crystal & symmetry & observed & functional & result \\
\hline
(10$\bar{1}$1) TiCrC$_2$ surface & P6$_3$/mmc & - & DFT (r2SCAN) & surface energy per unit area 2.42 J/m2 \\
(131) Tl$_2$In surface & Cmmm & - & DFT (r2SCAN) & surface energy per unit area 0.34 J/m2 \\
CaAl12O19 & P63mc & - & hybrid DFT (HSE06) & calculated lowest direct bandgap 6.39 eV \\
Sr2(CN2)Cl2 & C2/m & volume = 20.98 Å³/atom (diffraction) & DFT (r2SCAN) & volume per atom 21.2 Å3/atom \\
Zn2InSbO6 & R3 & - & DFT (r2SCAN) & ρ$_{calc}$ 6.79 g/cm^3; E$_{compound}$ − E$_{competing}$ phases 13 meV per atom; cohesion energy 4.17 eV/atom \\
AgCuF$_4$ & P2$_1$/c & - & r2SCAN+U & modulus of rigidity 20 GPa; Young's modulus 55 GPa \\
Pr$_2$Zn$_3$Ge$_6$ & Cmcm & - & PBEsol with Hubbard-I f levels & calculated band gap in the Hubbard-I approximation (zero or set by a 4f level) 0.00 eV \\
LaNi5H7 & P63mc & - & DFT (r2SCAN) & ρ$_{calc}$ 6.88 g/cm^3; E$_{compound}$ − E$_{competing}$ phases 80 meV per atom; cohesion energy 3.59 eV/atom; DOS(E$_F$) 0.31 per eV per atom \\